formula & space group & system & lab value & theory & remark & top zone-centre optical mode [cm⁻¹] \\
\hline
orthorhombic Mo6TaTi & Amm2 & - & - & PBEsol & without LO-TO splitting & 295 \\
MgBe2SeS2 & Cc & -1.2% uniaxial strain along [001] & - & PBEsol & without LO-TO splitting & 564 \\
MoGeSi & Cmmm & - & - & PET-OMat-S (machine-learned potential) & without LO-TO splitting & 362 \\
orthorhombic RhRu2LaB2 & Cmmm & - & - & PET-OMat-S (machine-learned potential) & without LO-TO splitting & 578 \\
rhombohedral CuPdSr2 & R3m & -3% biaxial strain in the (11-20) plane & - & PBEsol & without LO-TO splitting & 210 \\
rhombohedral MnCaSi2O6 & R-3 & -1% uniaxial strain along [11-20] & - & HSE06 & without LO-TO splitting & 1100 \\
monoclinic zirconium trisulfide & P21/m & -2% uniaxial strain along [100] & unstrained ZrS3 (P21/m): highest zone-centre phonon 525 cm⁻¹ (Raman) & rVV10 & without LO-TO splitting & 496 \\
orthorhombic ZnCu2SiS2Se2 & Fmm2 & - & - & PET-MAD-S 1.6 (machine-learned potential) & without LO-TO splitting & 443 \\
rhombohedral AlCdSbSe & R3m & -3% biaxial strain in the (0001) plane & - & optB88-vdW & without LO-TO splitting & 340 \\
monoclinic SbSeCl & C2/m & +3% biaxial strain in the (100) plane, other dimensions held & - & r²SCAN+D3(BJ) & without LO-TO splitting & 230 \\
LuScB2O6 & R-3 & +0.5% uniaxial strain along [0001] & - & PBEsol & without LO-TO splitting & 1228 \\
hexagonal SnCuLa3Se7 & P63 & -4.5% uniaxial strain along [11-20], other dimensions held & - & PET-MAD-S 1.6+D3(BJ) (machine-learned potential) & doubtful; without LO-TO splitting & 262 \\
trigonal TiHf2Se3Te3 & P3m1 & +3% uniaxial strain along [11-20] & - & rVV10 & without LO-TO splitting & 239 \\
monoclinic Al2GaInN4 & C2/m & - & - & PBEsol & without LO-TO splitting & 679 \\
tetragonal Al3Co2W & P4/mmm & - & - & PBEsol & without LO-TO splitting & 390 \\
monoclinic HgZn2AgMg2 & C2/m & +2.25% biaxial strain in the (001) plane, other dimensions held & - & HSE06 & without LO-TO splitting & 224 \\